Calculated properties

1. orthorhombic Ag<sub>3</sub>SeF<sub>8</sub> [No. 21], (001) facet, outermost layer a half layer of Ag, subsurface AgF<sub>2</sub>: DFT (r2SCAN) work function φ 6.26 eV
2. filled skutterudite LaFe<sub>4</sub>P<sub>12</sub>, (110) facet, outermost layer 2 P, subsurface Fe<sub>2</sub>P<sub>2</sub>: DFT (r2SCAN) work function φ 4.90 eV
3. orthorhombic Mn<sub>3</sub>Ni<sub>2</sub>RhP<sub>3</sub> (manganese nickel rhodium phosphide) [No. 38], (010) facet, outermost layer Mn, subsurface P: DFT (r2SCAN) work function φ 4.07 eV
4. tetragonal intermetallic Fe<sub>3</sub>Ir [No. 123], (001) facet, outermost layer 2 Fe, subsurface FeIr: DFT (r2SCAN) work function φ 3.54 eV
5. tetragonal La<sub>2</sub>Pd<sub>4</sub>GaSi<sub>3</sub> (lanthanum palladium gallium silicide) [No. 115], (100) facet, outermost layer LaPd<sub>2</sub>GaSi, subsurface LaPd<sub>2</sub>Si<sub>2</sub>: DFT (r2SCAN) work function φ 3.96 eV
6. TbZrSb [I4/mmm], (101) surface, ending in Tb over Zr: r2SCAN+rVV10 work function φ 3.49 eV
7. monoclinic Cu<sub>2</sub>CdGeTeSe<sub>3</sub> [No. 8], (20-1) facet, outermost layer Ge, subsurface CdSe<sub>2</sub>: r2SCAN+rVV10 work function φ 5.15 eV
8. orthorhombic intermetallic Co<sub>2</sub>Ni [No. 63], (110) facet, outermost layer a half layer of Co, subsurface CoNi: DFT (r2SCAN) work function φ 4.52 eV
9. orthorhombic ZrMnSi<sub>2</sub> (zirconium manganese silicide) [No. 71], (001) facet, outermost layer ZrSi<sub>2</sub>, subsurface 2 Zr: DFT (r2SCAN) work function φ 4.12 eV
10. Ca2Cu5Al5 [Pmmm], (010) surface, ending in 2 Al over CaCu3: DFT (r2SCAN) work function φ 4.17 eV
11. laitakarite (Bi<sub>4</sub>Se<sub>3</sub>), (0001) facet, outermost layer Bi, subsurface Bi: r2SCAN+rVV10 work function φ 4.42 eV
12. NdCuIn [P-62m], (11-21) surface, ending in half a plane of CuIn over Nd: DFT (r2SCAN) work function φ 3.62 eV
13. monoclinic Cu<sub>2</sub>CdSnSe<sub>3</sub>S [No. 8], (010) facet, outermost layer Cu<sub>2</sub>Se<sub>2</sub>, subsurface CdSnSeS: DFT (r2SCAN) work function φ 5.56 eV
14. hexagonal Nb<sub>7</sub>Ru<sub>6</sub>B<sub>8</sub> (niobium ruthenium boride) [No. 175], (11-20) facet, outermost layer Nb (out of NbB), subsurface Nb, B (out of NbB) and Ru: DFT (r2SCAN) work function φ 3.92 eV
15. tetragonal Fe<sub>7</sub>SnN<sub>2</sub> (iron tin nitride) [No. 123], (101) facet, outermost layer Fe (out of Fe<sub>2</sub>N), subsurface 2 Fe: DFT (r2SCAN) work function φ 4.03 eV
16. HfZrAu2Ga2 [P-6m2], (10-10) surface, ending in half a plane of Au over HfZr: DFT (r2SCAN) work function φ 4.76 eV
17. fcc Rh, (110) facet, outermost layer Rh, subsurface Rh: DFT (r2SCAN) work function φ 4.49 eV [lab value: work function 4.8 eV ((110) face)]
18. orthorhombic intermetallic CaYRh<sub>2</sub>Ga [No. 44], (011) facet, outermost layer Y, subsurface Rh: DFT (r2SCAN) work function φ 3.63 eV
19. hexagonal PbTaS<sub>2</sub> (lead tantalum sulfide) [No. 194], (10-10) facet, outermost layer a half layer of Pb<sub>2</sub>S<sub>4</sub>, subsurface Ta: DFT (r2SCAN) work function φ 4.51 eV
20. tetragonal intermetallic Zr<sub>2</sub>Ni<sub>2</sub>Sn [No. 127], (100) facet, outermost layer Zr, subsurface Ni: DFT (r2SCAN) work function φ 3.68 eV
21. cubic intermetallic Sr<sub>3</sub>Pt<sub>4</sub>Al<sub>4</sub> [No. 217], (211) facet, outermost layer Sr<sub>2</sub>Al, subsurface 2 Pt: DFT (r2SCAN) work function φ 2.92 eV
22. Ni5Ge [C2/m], (11-2) surface, ending in Ni5Ge over Ni5Ge: DFT (r2SCAN) work function φ 4.93 eV
23. orthorhombic Sc<sub>6</sub>Ru<sub>5</sub>Si (scandium ruthenium silicide) [No. 65], (001) facet, outermost layer Ru<sub>2</sub>Si, subsurface 3 Sc: DFT (r2SCAN) work function φ 4.53 eV
24. A15 Mo<sub>3</sub>Ir, (110) facet, outermost layer a half layer of Mo, subsurface Mo and Ir: DFT (r2SCAN) work function φ 4.30 eV